DFT results

With TASK, we obtain for HgZnSn2O6 in R3 (+1.2% biaxial strain in the (0001) plane) a hole mass (harmonic mean over directions) of 3.131 m_e.
With GGA-PBEsol, we obtain for Rb<sub>2</sub>NaAgTi<sub>2</sub>O<sub>6</sub> in C2, monoclinic (remark: doubtful) a hole mass (harmonic mean over directions) of 4.061 m_e.
Calculations on RbLaSn<sub>2</sub>O<sub>6</sub> in I-42m, tetragonal with LDA (remark: doubtful) yield a hole mass (harmonic mean over directions) of 1.391 m_e.
Calculations on CaPbHfTiO<sub>6</sub> in Pm, monoclinic (at a pressure of 6 GPa) with r²SCAN (remark: doubtful) yield a hole mass (harmonic mean over directions) of 0.937 m_e.
With optB88-vdW, we obtain for ordered Hf<sub>0.8</sub>Zr<sub>0.2</sub>Se<sub>2</sub> in P-3m1, trigonal (remark: doubtful: the gap is so narrow that the bands may be inverted) a hole mass (harmonic mean over directions) of 0.388 m_e.
Calculations on Mg2Pb in Fm-3m (at 6 GPa) with r²SCAN (remark: doubtful: the gap is so narrow that the bands may be inverted) yield a hole mass (harmonic mean over directions) of 0.136 m_e. As measured, Mg2Pb (Fm-3m) at ambient pressure has a hole mass of 0.35 m_e.
With r2SCAN+rVV10, we obtain for ScInO<sub>3</sub> in Cc, monoclinic (using the ScBiO<sub>3</sub> cell parameters) (remark: doubtful) a hole mass (harmonic mean over directions) of 1.740 m_e.
Calculations on WS<sub>2</sub> in P6<sub>3</sub>/mmc, hexagonal (-0.75% strain applied along the [1-100] axis) with LDA yield a hole mass (harmonic mean over directions) of 0.640 m_e. Measurements on WS2 (single layer, P63/mmc) find a hole mass of 0.4 m_e (monolayer, film, 110 K, ARPES).
Calculations on scheelite-type AgTcO4 in I41/a (+3% uniaxial strain along [001], other dimensions held) with r²SCAN yield a hole mass (harmonic mean over directions) of 2.337 m_e, an energy relative to the unstrained cell of 2.281 meV/atom and a uniaxial stress, positive in tension of 1.698 GPa.
With GGA-PBEsol, we obtain for ordered Hf<sub>0.25</sub>Zr<sub>0.75</sub>O<sub>2</sub> in P-4m2, tetragonal (remark: doubtful) a hole mass (harmonic mean over directions) of 1.642 m_e.
With GGA-PBE, we obtain for InGa<sub>2</sub>P<sub>3</sub> in Cm, monoclinic (+1.5% strain applied along the [100] axis) a hole mass (harmonic mean over directions) of 0.244 m_e.
Calculations on BAl<sub>2</sub>N<sub>3</sub> in P6<sub>3</sub>mc, hexagonal with GGA-PBE yield a hole mass (harmonic mean over directions) of 0.763 m_e.
Calculations on Hf<sub>2</sub>TiSiO<sub>8</sub> in I-4m2, tetragonal with GGA-PBE yield a hole mass (harmonic mean over directions) of 4.314 m_e.
With r²SCAN, we obtain for hexagonal CrSi<sub>2</sub> (+2.4% strain applied along the [0001] axis) a hole mass (harmonic mean over directions) of 1.223 m_e, an energy relative to the unstrained cell of 7.881 meV/atom and a uniaxial stress, positive in tension of 8.859 GPa. In the lab, unstrained CrSi2 (C40, P6222) shows a hole mass of 3.2 m_e (density-of-states).
With LDA, we obtain for In<sub>4</sub>Ga<sub>2</sub>P<sub>3</sub>As<sub>3</sub> in Cm, monoclinic (remark: doubtful: the gap is so narrow that the bands may be inverted) a hole mass (harmonic mean over directions) of 0.051 m_e.
Calculations on HfGe<sub>2</sub>Si<sub>3</sub>N<sub>8</sub> in Pm, monoclinic with GGA-PBEsol (remark: doubtful) yield a hole mass (harmonic mean over directions) of 1.389 m_e.